Computed values

Crystal  Symmetry  System  measured  Method  Remark  Result
TlI  No. 225  -  -  rSCAN  -  Hill-averaged shear modulus G$_H$ 6.41 GPa; modulus of elasticity (Hill average) 16.98 GPa; C11 40.33 GPa; C12 4.03 GPa; C44 2.62 GPa
ZrV3O8  C2/m  -3% uniaxial strain along [010]  -  PBEsol  -  theoretical VBM–CBM gap 0.00 eV
Ca4V2O9  P63/m  -  -  PBE+U  -  maximum local spin moment 0.000 μ_B
NiGe  No. 198  -  -  PBE  doubtful: it includes the strain energy of another functional's geometry  formation energy -0.14 eV/atom
tetragonal PbTiO3  P4mm  -  volume 12.68 Å³/atom (298 K, diffraction)  r2SCAN  -  volume 13.1 Å³ per atom
Pd$_5$CdAs  No. 123  -2.25% [001] uniaxial strain  unstrained Pd5CdAs (P4/mmm): a = 3.976, c = 6.987 Å (powder XRD)  PBE  -  a 4.083 angstrom; lattice parameter c 6.928 angstrom; crystallographic density D$_x$ 10.34 g cm⁻³; nearest-neighbor distance averaged over all atoms 2.610 angstrom; distance from palladium to the closest atom in its first coordination shell 2.509 angstrom; distance from palladium to the furthest atom in its first coordination sphere 2.887 angstrom
cubic SrZrO$_3$  -  -  -  PBE  -  conduction-band effective mass 0.51 m0
LaScO$_3$  No. 156  at a pressure of 4 GPa  LaScO3 (perovskite, Pnma) at ambient pressure: density 5.786 g/cm³ (from unit-cell volume)  r2SCAN  -  a 3.674 angstrom; lattice parameter c 5.758 angstrom; crystallographic density D$_x$ 5.718 g cm⁻³; nearest-neighbor distance averaged over all atoms 2.185 angstrom; distance from scandium to the closest atom in its first coordination shell 1.995 angstrom; distance from scandium to the furthest atom in its first coordination sphere 2.135 angstrom
IrTe$_2$  No. 205  +3% [111] uniaxial strain  -  PET-MAD-S 1.6 (machine-learned potential)  -  E$_{strained}$ − E$_{unstrained}$ 7.922 meV per atom; uniaxial stress (tension positive) 3.653 GPa
LiMg$_6$GaO$_8$  No. 123  -  -  PBE  -  static ε$_r$ 16.0
Al$_2$CS  No. 160  -  -  MACE-MPA-0 (machine-learned potential)  -  volume 15.6 Å³ per atom
CdSiAs2  R3m  -1.2% biaxial strain in the (0001) plane  -  PET-MAD-S 1.6 (machine-learned potential)  -  volume 24.6 Å³ per atom
Sr3Ni2O5  Immm  -2.4% biaxial strain in the (100) plane  -  PBE  -  a 3.640 angstrom; b lattice parameter 3.733 angstrom; lattice parameter c 19.88 angstrom; crystallographic density D$_x$ 5.657 g cm⁻³; nearest-neighbor distance averaged over all atoms 2.068 angstrom; distance from nickel to the closest atom in its first coordination shell 1.866 angstrom
MnAsO3  R3m  -  -  PBEsol  -  volume 12.5 Å³ per atom
Nb$_4$C$_3$N  No. 221  using the Zr$_4$C$_3$N cell parameters  -  PBEsol  doubtful  N(E) within ~0.2 eV of E$_F$ 0.446 states/eV per atom
Ga$_4$SiO$_8$  No. 12  -  -  PBE0@PBE  -  theoretical E$_g$^dir 5.240 eV